Calculated properties

rock-salt europium monosulfide in Fm-3m | r²SCAN+D3 | magnetic moment per atom: 3.50 μ_B/atom; vs lab value: saturation moment per atom 3.5 μB (fcc)
EuIrGe3 in I4mm | optB86b-vdW (remark: in its own antiferromagnetic order) | magnetic moment per atom: 0.00 μ_B/atom; vs lab value: saturation moment per atom 1.4 μB (single crystal, in a saturating field, high-field magnetization)
trippkeite copper(II) metaarsenite | DFT (PBEsol) (remark: in its own antiferromagnetic order) | magnetic moment per atom: 0.00 μ_B/atom; vs lab value: saturation moment per atom 0.15 μB (tetragonal trippkeite (schafarzikite type), 1.85 K, SQUID magnetization)
cubic Laves phase HfZn2 | vdW-DF3-opt2 | magnetic moment per atom: 0.21 μ_B/atom
BaCuB2O5 in C2 | r2SCAN meta-GGA | magnetic moment per atom: 0.11 μ_B/atom
LaIr3 in R-3m | SCAN | magnetic moment per atom: 0.00 μ_B/atom
α-VIr | revPBE | magnetic moment per atom: 0.00 μ_B/atom
PrNi5 in P6/mmm | r²SCAN+rVV10 (remark: 4f moments left out) | magnetic moment per atom: 0.31 μ_B/atom
B27 iron monoboride | HSEsol | magnetic moment per atom: 1.39 μ_B/atom; vs lab value: saturation moment per atom 0.56 μB (extrapolated to 0 K)
AlB2-type vanadium diboride | PBE0 | magnetic moment per atom: 0.00 μ_B/atom
Fe7C3 in Pnma | BLYP | magnetic moment per atom: 1.23 μ_B/atom
EuBiW2O9 in Pnma | DFT (PBEsol) (remark: in its own antiferromagnetic order) | magnetic moment per atom: 0.00 μ_B/atom